DFT results

Crystal	Symmetry	Method	Lattice parameter along the a axis [angstrom]	Unit-cell parameter b [angstrom]	c-axis length [angstrom]	experimental value
BaP3	P21/c	r2SCAN	6.543	7.825	8.226	a = 6.486, b = 7.71, c = 8.172 Å (on the paper's own axes)